Computed values

intermetallic PtNiAl₂ (P4/mmm, #123) by CHGNet 0.3.0 (machine-learned potential) (remark: without LO-TO splitting) -> ω_max(Γ) 329 1/cm
intermetallic CoFe (P6̄m2, #187), -0.5% biaxial strain in the (0001) plane by SevenNet-l3i5 (machine-learned potential) (remark: without LO-TO splitting) -> ω_max(Γ) 288 1/cm
Zn2HfSnO6 (R3) by SevenNet-l3i5+D3(BJ) (machine-learned potential) (remark: without LO-TO splitting) -> ω_max(Γ) 713 1/cm
Al₄PAs₂Sb (R3m, #160) by GFN1-xTB (tight binding) (remark: without LO-TO splitting) -> ω_max(Γ) 414 1/cm
zinc-blende ZnSe (F-43m), -1.5% biaxial strain in the (001) plane by DFT-PBEsol (remark: without LO-TO splitting) -> ω_max(Γ) 217 1/cm [experiment: unstrained ZnSe (zinc blende, F-43m): highest zone-centre phonon 205 cm⁻¹ (powder, 300 K, Raman scattering)]
intermetallic CoNiCuAl (I4̄m2, #119) by SevenNet-l3i5 (machine-learned potential) (remark: without LO-TO splitting) -> ω_max(Γ) 326 1/cm
litharge (PbO), -0.5% biaxial strain in the (001) plane by DFT (LDA) (remark: without LO-TO splitting) -> ω_max(Γ) 442 1/cm
AlB₅As₆ (P6̄2m, #189) by rVV10 (remark: without LO-TO splitting) -> ω_max(Γ) 829 1/cm
MoPdSi (molybdenum palladium silicide) (F4̄3m, #216) by DFT-r2SCAN (remark: without LO-TO splitting) -> ω_max(Γ) 243 1/cm
Ge3C (P63mc) by DFT-PBEsol (remark: without LO-TO splitting) -> ω_max(Γ) 621 1/cm
Hf2SnO6 (P-3m1), at 10 GPa by PET-MAD-S 1.6+D3(BJ) (machine-learned potential) (remark: without LO-TO splitting) -> ω_max(Γ) 628 1/cm
GeSi₅ (I4̄m2, #119) by DFT-PBEsol (remark: without LO-TO splitting) -> ω_max(Γ) 495 1/cm